First-principles data

monoclinic C18H10F2N2 in P21/c, monoclinic by rVV10 => cell volume per atom 10 Å³ per atom
CsMg2Cd2As3 in Pmmm by DFT (PBEsol) => cell volume per atom 27 Å³ per atom
rhombohedral Ga7P5Sb2 in R3m, rhombohedral, +0.75% biaxial strain in the (10-10) plane by SevenNet-l3i5 (machine-learned potential) => cell volume per atom 23 Å³ per atom
tetragonal IrSn2 in I4/mcm, tetragonal by DFT (PBEsol) => cell volume per atom 20 Å³ per atom; vs measured: IrSn2 (Fm-3m): volume = 21.22 Å³/atom (diffraction)
hexagonal Pd3Co in P63/mmc, hexagonal, +0.75% biaxial strain in the (0001) plane by MACE-MPA-0 (machine-learned potential) => cell volume per atom 15 Å³ per atom
MgCu2SiS2TeSe in Cc by DFT (PBEsol) => cell volume per atom 21 Å³ per atom
monoclinic Co3CuNi4 in Cm, monoclinic, -1.5% biaxial strain in the (001) plane by EAM (force field) => cell volume per atom 11 Å³ per atom
rhombohedral Zr2TiS3Se3 in R3, rhombohedral, +0.5% uniaxial strain along [11-20] by PET-MAD-S 1.6+D3(BJ) (machine-learned potential) => cell volume per atom 23 Å³ per atom
rhombohedral ordered In0.8Ga0.2N in R-3m, rhombohedral by r2SCAN meta-GGA => cell volume per atom 12 Å³ per atom
trigonal Mg5HgS4Se2 in P3m1, trigonal by DFT (PBEsol) => cell volume per atom 24 Å³ per atom
cubic HfPd7 in Fm-3m, cubic, at 1.5 GPa by PET-OMat-S (machine-learned potential) => cell volume per atom 16 Å³ per atom
trigonal ordered W0.5Mo0.5S1.25Te0.75 in P3m1, trigonal, -2.4% uniaxial strain along [11-20] by PET-OMat-S+D3(BJ) (machine-learned potential) => cell volume per atom 19 Å³ per atom